Simulation summary

At the HISS level, InGa2Sb3 in I-4m2 shows a calculated smallest direct gap of 0.722 eV.

At the GGA-PBEsol level, AuCu5 in P-62m (in the AuZn5 lattice) shows a density of states within about 0.2 eV of the Fermi level of 0.336 states/eV per atom.

At the SevenNet-l3i5 (machine-learned potential) level, ordered CsMn2Se1.5S0.5 in Amm2 (remark: not the ground state; doubtful: it relaxed to a cell whose proportions differ from the given one's by over 8%) shows a shear modulus (Hill average) of 13.84 GPa, a Young's modulus (Hill average) of 34.61 GPa, a Poisson's ratio (Hill average) of 0.251, a longitudinal speed of sound in a polycrystal of 2.866 km/s, a transverse speed of sound in a polycrystal of 1.653 km/s and an elastic Debye temperature of 187.5 K.

At the GGA-PBEsol level, FrTl2NbS4 in I-42m (+1.6% [110] uniaxial strain, lateral dimensions fixed) shows a lowest optical phonon at the zone centre (negative if imaginary) of 25.85 cm⁻¹, a mean electronic relative permittivity of 5.742 and a long-wavelength refractive index (mean over directions) of 2.396.

At the sX-LDA level, InS in P6_3/mmc (remark: without LO-TO splitting) shows a top optical phonon of 302 cm-1. When InS (Pnnm) is measured, the highest zone-centre phonon is 317.6 cm⁻¹ (single crystal, 300 K, Raman scattering).

According to B1WC, rutile-type SiO2 (-3% uniaxial strain parallel to [100]) has a calculated band gap of 7.5 eV. Experimentally, unstrained SiO2 (P42/mnm) has an optical gap of 8.75 eV (single crystal, 290 K, optical absorption threshold).

According to LAK, Zr8CoNi3 in P422 (remark: doubtful: it includes the strain energy of another functional's geometry) has an energy of mixing from Zr2Co and Zr2Ni in the I4/mcm structure of 5.914 meV/atom.

According to MS1, ordered AlP0.2As0.8 in I-4m2 (remark: doubtful) has a mean electron mass of 0.35 m_e.

At the optB86b-vdW level, Cs2Na2PoTe in Imma (remark: doubtful: it includes the strain energy of another functional's geometry) shows an energy of formation of -1.0 eV/atom.

According to HSE, MnMoN2 in P63/mmc (remark: not the ground state) has a net moment of 1.2 μB/atom.

At the GGA-PBEsol level, MgSnO3 in Cmcm shows a volume of 11 Å³/atom.

At the optB88-vdW level, spinel MgV2O4 in Fd-3m ((001) biaxial strain, ε = +2%) (remark: not the ground state) shows a net moment of 0.6 μB/atom.

According to r²SCAN, InSb3N2As2 in P3m1 has a calculated band gap of 0.4 eV.

According to LDA, Pt3Cd in Pm-3m has a volume of 16 Å³/atom.

According to PET-OMat-S (machine-learned potential), TaW3Mo4 in Pmmm has an energy of formation of -0.1 eV/atom.

At the GGA-PBEsol level, CoB in Cmcm (+3.38% shear strain between [010] and [100]) shows a density of states within about 0.2 eV of the Fermi level of 0.349 states/eV per atom, a mean Fermi velocity of 3.222 10⁵ m/s, an energy relative to the unstrained cell of 4.294 meV/atom and a shear stress of 5.385 GPa.